Computed values

MACE-MPA-0 (machine-learned potential) gives PtAl2 [P4/mmm] a compression modulus of 131 GPa.
DFT (PBEsol) predicts that cubic perovskite PbSnO3 [Pm-3m] has a compression modulus of 141 GPa.
DFT (PBE) gives Zn2SeTe [P3m1] a compression modulus of 49 GPa.
DFT (PBEsol) gives Al2GaSb3 [Imm2] a compression modulus of 53 GPa.
MACE-MPA-0 (machine-learned potential) gives Cr2Ti3N5 [C2/m] a compression modulus of 236 GPa.
DFT (PBE) gives h-ScN a compression modulus of 161 GPa. Measurements on ScN (Fm-3m) find a bulk modulus of 221 GPa (powder, synchrotron XRD in a diamond anvil cell to 53.9 GPa).
MACE-MPA-0 (machine-learned potential) gives InGa2AlO6 [R3] a compression modulus of 184 GPa.
DFT (PBEsol) predicts that NaCl-type ScS has a compression modulus of 112 GPa.
DFT-LDA predicts that Sn2STe [R-3m] has a compression modulus of 56 GPa.
MACE-MPA-0 (machine-learned potential) gives FeTi2CSn [P4/mmm] (remark: not the ground state) a compression modulus of 172 GPa.
DFT (PBEsol) gives CdSe [Fm-3m] a compression modulus of 72 GPa. As measured, it has a bulk modulus of 74 GPa (6-coordinate, high-pressure phase).
MACE-MPA-0 (machine-learned potential) predicts that PtIrSi2 [Pmn21] has a compression modulus of 213 GPa.
LAK gives Ta [Im-3m] a compression modulus of 197 GPa. When Ta (Im-3m) is measured, the bulk modulus is 194 GPa (bcc, ultrasonic measurement).
DFT-LDA gives Sc3Hf [P-6m2] a compression modulus of 75 GPa.
SevenNet-0 (machine-learned potential) predicts that FeCo3 [Pm-3m] has a compression modulus of 200 GPa.
SevenNet-0 (machine-learned potential) gives GaV4Te8 [F-43m] a compression modulus of 14 GPa.